First-principles data

When full-Heusler TiRu2Si (+0.5% [110] uniaxial strain) is calculated with TM, the atomic volume is 13.2 Å3/atom.
When triclinic Ag2HgGeSe2Te2 (space group #1) (P1 ordering, 67% unlike pairs) is calculated with PET-OMat-S (machine-learned potential), the atomic volume is 30.4 Å3/atom.
When orthorhombic SeOH2 (space group #29) (external pressure of 3 GPa) is calculated with HSE06+BSE, the refractive index at 589 nm including excitonic effects is 2.404.
When KAlTe2 (space group P42/m) is calculated with SevenNet-l3i5+D3(BJ) (machine-learned potential), the θD^el is 98.56 K.
We ran SOGGA on Cr7Ga (space group I4/mmm) (remark: doubtful) and found that its theoretical energy gap is 0.00 eV.
We ran rev-vdW-DF2 on orthorhombic HgCl2 (space group #62) and found that its E_f is -0.73 eV atom⁻¹. In the lab, it shows a formation enthalpy of -224 kJ/mol (298 K).
When tetragonal Rb4NaAgLi2Te4 (space group #121) is calculated with WC, the atomic volume is 32.7 Å3/atom.
We ran SOGGA11 on TaCo4 (space group I4/m) (remark: doubtful: it relaxed to a cell whose proportions differ from the given one's by over 8%) and found that its mean density of states in a window of roughly ±0.2 eV centred on EF is 1.504 states/eV per atom, its spin polarization near the Fermi level is -27.43 % and its highest spin moment of any atom is 1.063 μ_B.
When monoclinic PbTiGeO5 (space group #15) is calculated with DFT (r2SCAN), the lattice parameter a is 6.876 Å, the cell parameter along the b axis is 9.144 Å, the unit cell dimension c is 7.265 Å, the density is 6.484 g/cm³, the avg. NN distance rNN is 1.877 Å and the β angle of the conventional unit cell is 113.9 degrees.
We ran rVV10 on monoclinic C6Br6 (space group #14) and found that its theoretical lowest direct bandgap is 1.973 eV.
We ran HSE06+D3 on rhombohedral S (space group #148) (under biaxial strain of -2.25% in the (11-20) plane, other dimensions fixed) and found that its theoretical energy gap is 3.34 eV. Measurements on unstrained S (orthorhombic, Fddd) find a band gap of 2.6 eV.
When CrPd3 (space group I4/mmm) (-0.8% biaxial strain in the (001) plane) is calculated with PBEsol+SOC, the magnetization M is 0.65 μ_B/atom.
When TiAlSe3 (space group Pnma) is calculated with SevenNet-0 (machine-learned potential), the atomic volume is 20.4 Å3/atom.
When tetragonal MnCo2Pt9 (space group #123) is calculated with PBEsol+DMFT, the theoretical energy gap is 0.00 eV.
When Mg2Zn3S3Te2 (space group R3m) is calculated with hybrid DFT (HSE06), the theoretical lowest direct bandgap is 1.561 eV.
We ran hybrid DFT (HSE06) on monoclinic Sr2IrInO6 (space group #12) ((001) biaxial strain, ε = +1.5%) and found that its highest spin moment of any atom is 1.266 μ_B.
When monoclinic HfPtSnS6 (space group #8) is calculated with r²SCAN+D3(BJ), the atomic volume is 21.3 Å3/atom.
We ran DFT (r2SCAN) on V2P (space group I4/mcm) and found that its theoretical energy gap is 0.00 eV.
We ran MACE-MPA-0 (machine-learned potential) on rhombohedral Si3Ge5 (space group #160) and found that its atomic volume is 22.2 Å3/atom.
When Nb (space group Im-3m) is calculated with optB88-vdW, the atomic volume is 18.3 Å3/atom. When Nb (Im-3m) is measured, the volume is 17.98 Å³/atom (diffraction).
We ran DFT (r2SCAN) on Ca3Hg2As4 (space group C2/m) (on the lattice of Ca3Zn2As4) and found that its θD^el is 266.8 K.
We ran DFT (r2SCAN) on rhombohedral In2MoWN6 (space group #146) and found that its average electron effective mass is 0.92 m₀.
When tetragonal Mn3FeCo2 (space group #123) is calculated with MACE-MPA-0 (machine-learned potential), the Hill shear modulus is 93.26 GPa, the Young's modulus (Voigt–Reuss–Hill average) is 231.8 GPa, the elastic stiffness coefficient c11 is 217.5 GPa, the elastic stiffness coefficient c12 is 108.2 GPa, the elastic stiffness coefficient c13 is 119.6 GPa and the elastic stiffness coefficient c33 is 223.3 GPa.
We ran MACE-MPA-0 (machine-learned potential) on tetragonal Au4MnSe4 (space group #121) and found that its atomic volume is 24.6 Å3/atom.